Crystal & Symmetry & System & experiment & Functional & Remark & Result \\
\hline
α-AgGaO2 & R-3m & Hf substituting for Ga, 14.3% Hf & undoped AgGaO2 (3-layer polytype, R-3m): band gap = 2.5 eV (powder, diffuse reflectance) & DFT-r2SCAN & - & theoretical largest gap near E$_F$ 1.102 eV; theoretical HOMO-LUMO energy gap ΔE$_{HL}$ 0.000 eV \\
TiRh6Al5 & Cmmm & neutral Rh vacancy (next to 7 Al and 1 Ti), 36-atom cell, from the pure elements & - & PET-OMat-S (machine-learned potential) & - & defect formation energy 2.10 eV \\
Ti$_3$NTe & Cmcm & neutral point defect H$_{\mathrm{i}}$, cell size N$_{atoms}$ = 30 & - & vdW-DF & - & N(E) within ~0.4 eV of E$_F$ 0.697 states/eV per atom \\
CuPtSrAs$_2$ & P4/nmm & - & - & DFT-HSE06 & doubtful: it includes the strain energy of another functional's geometry & ΔE$_f$ -0.79 eV per atom \\
Zn$_2$RbCsP$_2$(11-20) surface & P-3m1 & 10.2 Å thick film & - & DFT-PBEsol & - & surface energy σ 0.43 J m-2 \\
Y$_3$PS$_2$ & P-3m1 & - & - & BEEF-vdW & - & N(E) within ~0.2 eV of E$_F$ 0.384 states/eV per atom \\
BiAu(001) surface & Fddd & 11.6 Å thick film & - & r2SCAN+SOC & doubtful: it includes the strain energy of another functional's geometry & surface energy σ 0.31 J m-2 \\
ordered InP$_{0.5}$As$_{0.5}$ & Pmc2$_1$ & - & - & MACE-MPA-0+D3(BJ) (machine-learned potential) & - & ΔE$_f$ -0.19 eV per atom \\
InTi$_2$N(11-20) surface & R3m & 9.1 Å thick film & - & DFT-r2SCAN & - & surface energy σ 1.86 J m-2 \\
LaNiO3 & R-3c & Fe substituting for Ni, 1 in 8 & - & r2SCAN+rVV10 & doubtful: the cells may be in different spin or electronic states, so their differences needn't come from the stated change & N(E) within ~0.4 eV of E$_F$ 0.118 states/eV per atom \\
GaNb$_2$C & R-3m & neutral point defect V$_{\mathrm{Nb}}$, cell size N$_{atoms}$ = 28 & - & DFT-r2SCAN & - & mean outward displacement of first-shell atoms from the defect site 0.029 Å; maximum host-atom displacement 0.121 Å \\
wolframite-type TaScO$_4$ & - & point defect Mo$_{\mathrm{Ta}}$, 1-in-4 replacement & - & DFT (LDA) & - & net spin magnetization integrated over the cell 1 μB; max. atomic spin moment m$_s$ 0.682 μB \\